compound & space group & case & method & result & observed \\
\hline
hafnium orthosilicate & Cmmm, no. 65 & - & GGA-PBEsol & cell length a 6.343 angstrom; lattice constant b 6.516 angstrom; cell parameter along the c axis 2.946 angstrom; calculated density 7.379 g cm⁻³; mean nearest-neighbour (NN) spacing 1.848 angstrom; closest atom–atom distance 1.767 angstrom & HfSiO4 (hafnon, I41/amd): density = 6.97 g/cm³ (calculated from X-ray cell, synthetic) \\
ordered Ga$_{0.75}$Al$_{0.25}$As & P3m1, no. 156 & neutral vacancy on the Ga sublattice (site 3 of 3), supercell size: 32 atoms & GGA-PBEsol & mean radial shift ⟨Δr⟩ of the defect's first neighbours (negative if inward) -0.241 angstrom; maximum change in position of a host atom 0.316 angstrom & - \\
silicon dioxide & Ima2, no. 46 & N substituting for O (site 3 of 3), with 6.25% nitrogen & GGA-PBEsol & total spin magnetic moment of the cell 1 Bohr magnetons; max. atomic spin moment m$_{s}$ 0.526 Bohr magnetons & - \\
boron nitride & Fmm2, no. 42 & two-dimensional structure, thickness of 2 layers & non-SCC DFTB+LJ (tight binding) & hole effective mass m$_{h}$* harmonically averaged over directions 0.651 mₑ & - \\
θ-Al2O3 & C2/m & (001) surface, 10.9 Å film & rSCAN & calculated energy band gap 3.4 eV & bulk Al2O3 (θ, C2/m): band gap = 7.4 eV \\
Al4Zr2C5 & R-3m & Cd substituting for Al (site 2 of 2), 25% Cd & DFT-LDA & near-Fermi-level density of states (DOS, window half-width ≈ 0.4 eV) 0.318 states/eV per atom & - \\
ferrite (iron) & - & - & GGA-PBEsol & net magnetization 2.2 μB per atom & saturation moment per atom = 2.2 μB (bcc) \\
alpha-germanium monosulfide & - & - & rev-vdW-DF2 & average volume per atom 21 A^3/atom & volume = 20.48 Å³/atom (diffraction) \\